rev-vdW-DF2 run on Sn₃GeO₄ [Cm] finished: a-axis length = 5.025 Å, b-axis length = 4.622 Å, c lattice constant = 11.83 Å, ρ = 5.956 g/cm^3, nearest-neighbor distance averaged over all atoms = 2.081 Å, angle between the a and c axes of the conventional cell = 91.31 degrees
DFT (PBE) run on AlNbC₂ [P6₃mc] finished: elastic stiffness coefficient c13 = 100.9 GPa, elastic stiffness coefficient c33 = 252.2 GPa, elastic stiffness coefficient c44 = 52.76 GPa, ν_VRH = 0.323, longitudinal sound velocity vl (polycrystalline) = 7.396 km s⁻¹, vt (polycrystal) = 3.785 km s⁻¹
rev-vdW-DF2 run on AlBN₂ [Pmm2] finished: a-axis length = 2.766 Å, b-axis length = 6.232 Å, c lattice constant = 5.016 Å, ρ = 2.528 g/cm^3, nearest-neighbor distance averaged over all atoms = 1.540 Å
DFT (PBEsol) run on wurtzite BP finished: mean atomic volume = 12 Å3/atom [measured: BP (F-43m): volume 11.68 Å³/atom (diffraction)]
optB88-vdW run on NbWSn2S8 [Cm], +3% uniaxial strain along [100] finished: computed energy gap = 0.0 eV
r2SCAN meta-GGA run on TiTaC₂ [Pmmn], [001], [100] shear strain component = +3% finished: electronic DOS in a window of about ±0.2 eV centered on the Fermi energy = 0.286 states/eV per atom, strain energy = 7.578 meV/atom, shear stress σs = 7.500 GPa
r²SCAN+rVV10 run on In₅GaS₆, atomically thin sheet finished: computed energy gap = 2.3 eV
PBE+D3 run on KO₄I [F4̄3m] finished: computed minimum direct energy gap = 2.198 eV
r2SCAN meta-GGA run on WMoO₆, atomically thin sheet, biaxially strained in plane by -2% (remark: doubtful) finished: strain energy = 11.37 meV/atom
DFT (PBEsol) run on TaVN₂ [P6̄], [11̄00], [112̄0] shear strain component = +1.8% finished: nearest-neighbor distance averaged over all atoms = 1.970 Å, shortest V nearest-neighbour distance = 1.896 Å, longest center-to-vertex distance in the V coordination polyhedron = 2.092 Å
PET-OMAD-S (machine-learned potential) run on Co₃NiSi₈ [Pmmm], under biaxial strain of +3% in the (001) plane finished: strain energy = 20.00 meV/atom, direction-averaged in-plane stress σip (positive for tension) = 7.610 GPa
rev-vdW-DF2 run on Al₂Pb [I4/mmm] (remark: doubtful: it relaxed to a cell whose proportions differ from the given one's by over 8%) finished: mean atomic volume = 24 Å3/atom
PET-OMAD-S (machine-learned potential) run on Ga3As2Sb [Imm2] finished: Hill-averaged shear modulus GH = 36.09 GPa, Young's modulus (Voigt–Reuss–Hill average) = 89.80 GPa, ν_VRH = 0.244, calculated Vickers hardness (empirical relation) = 5.449 GPa, longitudinal sound velocity vl (polycrystalline) = 4.431 km s⁻¹, vt (polycrystal) = 2.578 km s⁻¹
PET-OMat-S (machine-learned potential) run on Cs₃NbAl₂Ge₃ [P6̄2m] finished: compression modulus = 27 GPa
DFT (PBE) run on BaSrCrBiSe₆ [F4̄3m] finished: mean atomic volume = 29 Å3/atom
PBE+D3(BJ) run on Bi2Pd [I4/mmm], -2.4% biaxial strain in the (001) plane finished: lowest ω_opt(Γ) (< 0 if imaginary) = 44.12 1/cm